[r2SCAN+rVV10] Sn3O4 (No. 14), +2% uniaxial strain along [001] (remark: without LO-TO splitting): ω_max(Γ) = 713 1/cm; vs lab value: Sn3O4 (monoclinic, P21/c): highest zone-centre phonon = 700 cm⁻¹ (film, 295 K, Raman)
[r2SCAN meta-GGA] CoRh2Ni (I-4m2) (remark: without LO-TO splitting): ω_max(Γ) = 228 1/cm
[DFT (PBEsol)] Ca2LaNbO6 (R3) (remark: without LO-TO splitting): ω_max(Γ) = 713 1/cm
[HSE06 hybrid DFT] CaIn2O4 (Fd-3m), -3.6% biaxial strain in the (001) plane (remark: without LO-TO splitting): ω_max(Γ) = 619 1/cm
[DFT (PBEsol)] Ba2NF (R-3m), at 6 GPa (remark: without LO-TO splitting): ω_max(Γ) = 415 1/cm
[PET-OMAD-S (machine-learned potential)] ZrTaAl (No. 74) (remark: without LO-TO splitting): ω_max(Γ) = 430 1/cm
[r2SCAN meta-GGA] LaCu2Ga3 (No. 191), -1.6% biaxial strain in the (10-10) plane (remark: without LO-TO splitting): ω_max(Γ) = 246 1/cm
[DFT (PBEsol)] VMn2Si (Fm-3m), at 7.5 GPa (remark: without LO-TO splitting): ω_max(Γ) = 393 1/cm
[DFT (PBEsol)] LiIrSe2 (P-3m1) (remark: without LO-TO splitting): ω_max(Γ) = 325 1/cm
[HISS] Mo2N (No. 166), at 2 GPa (remark: without LO-TO splitting): ω_max(Γ) = 693 1/cm
[PET-OMat-S (machine-learned potential)] ZrTa2C (No. 65), +1% biaxial strain in the (001) plane (remark: without LO-TO splitting): ω_max(Γ) = 688 1/cm
[HSE06 hybrid DFT] anti-ReO3 Cu3N, +3% uniaxial strain along [111], other dimensions held (remark: without LO-TO splitting): ω_max(Γ) = 635 1/cm; vs lab value: Cu3N (cubic anti-ReO3, Pm-3m): highest zone-centre phonon = 629.1 cm⁻¹ (film, FTIR reflectivity and transmissivity)
[vdW-DF3-opt1] AgI (No. 164) (remark: without LO-TO splitting): ω_max(Γ) = 122 1/cm; vs lab value: AgI (P63mc): highest zone-centre phonon = 112 cm⁻¹ (nanostructure, Raman scattering)
[HSE06 hybrid DFT] Na2AgCuSe2 (No. 187) (remark: without LO-TO splitting): ω_max(Γ) = 201 1/cm
[HSE06 hybrid DFT] Zn2CuAl3 (No. 164) (remark: without LO-TO splitting): ω_max(Γ) = 254 1/cm
[r2SCAN meta-GGA] BeMgSn2As4 (I-42m) (remark: without LO-TO splitting): ω_max(Γ) = 485 1/cm